Benchmark for C12H12Br4CuN2 (P-1)

### Volume
| source | value | notes |
|---|---|---|
| r2SCAN+rVV10 | 11.98 Å³/atom | calculated |
| r2SCAN+D3(BJ) | 12.08 Å³/atom | calculated |
| rVV10 | 12.21 Å³/atom | calculated |
| HSE06+D3(BJ) | 12.06 Å³/atom | calculated |
| experiment | 12.62 Å³/atom | 120 K, diffraction |